First-principles data

When 6H-zinc sulfide (P6<sub>3</sub>mc) is calculated with r²SCAN+D3(BJ), the lowest zone-center optical phonon frequency (negative if imaginary) is 42.82 cm^-1, the average high-frequency dielectric constant is 5.423, the polarization-averaged long-wavelength refractive index is 2.329 and the birefringence (n<sub>e</sub> − n<sub>o</sub>) is 0.009. When ZnS (F-43m) is measured, the electronic permittivity is 5.13. When ZnS (phase not stated) is measured, the refractive index is 2.35 (nominal, over 0.4-20 um). When ZnS (wurtzite, P63mc) is measured, the size of the birefringence is 0.004 (single crystal, at 1400 nm).

We ran GFN1-xTB (tight binding) on NbMoS<sub>3</sub> (P2<sub>1</sub>/m) and found that its N(E) within ~0.2 eV of E<sub>F</sub> is 0.409 states/eV per atom.

When a nanosheet of Ga<sub>2</sub>Te<sub>2</sub>S is calculated with PBE, the heat of formation is -0.2 eV/atom.

When MnFe4Pt2Ni3 (Pm) (+0.5% uniaxial strain along [010]) is calculated with PBE, the net magnetization is 1.7 μB/atom.

We ran HSE06@PBE on a nanosheet of WSSe (+4% uniaxial strain along a shortest lattice vector, other dimensions held) and found that its CBM depth below vacuum is 3.8 eV.

When Cs<sub>4</sub>SnPb<sub>3</sub>Br<sub>12</sub> (Im-3m) is calculated with HSE06@PBE, the computed min. direct gap is 1.775 eV.

We ran r2SCAN on HfSe2 (P21/c) (-2% biaxial strain in the (100) plane) (remark: doubtful) and found that its average high-frequency dielectric constant is 11.79 and its polarization-averaged long-wavelength refractive index is 3.434. As measured, unstrained HfSe2 (P-3m1) has an electronic permittivity of 8.05 (in the basal plane, infrared reflectivity) and a refractive index of 2.84 (at 589 nm, only one index listed).

We ran LDA on L10 PdPt (remark: doubtful) and found that its N(E) within ~0.4 eV of E<sub>F</sub> is 1.509 states/eV per atom.

We ran PBE on BaTaSbO6 (F-43m) and found that its electron band mass is 0.36 m_0.

When Sn<sub>2</sub>ScTaO<sub>6</sub> (Fm-3m) (at 10 GPa) is calculated with r2SCAN, the hole effective mass (harmonic mean over directions) is 0.385 m_0.

We ran r2SCAN on GeSc<sub>2</sub>S<sub>2</sub>Te<sub>2</sub> (R3m) and found that its N(E) within ~0.2 eV of E<sub>F</sub> is 0.683 states/eV per atom.

We ran PBEsol on Zr4CAs4 (I4/mmm) and found that its V/N is 26 Å³/atom.